DFT results

orthorhombic ZrSi2O6 (C222, no. 21) by PBEsol => volume 17.2 Å³/atom
monoclinic Zr2Ti2Si3Ge (Pm, no. 6), +2.4% biaxial strain in the (100) plane by PBE => volume 17.3 Å³/atom
δ-WN, +3% biaxial strain in the (0001) plane by r2SCAN => volume 10.6 Å³/atom; vs expt.: unstrained WN (P-6m2): volume 10.23 Å³/atom (diffraction)
rhombohedral Sc2Ge3Se6 (R3m, no. 160) by LDA => volume 21.9 Å³/atom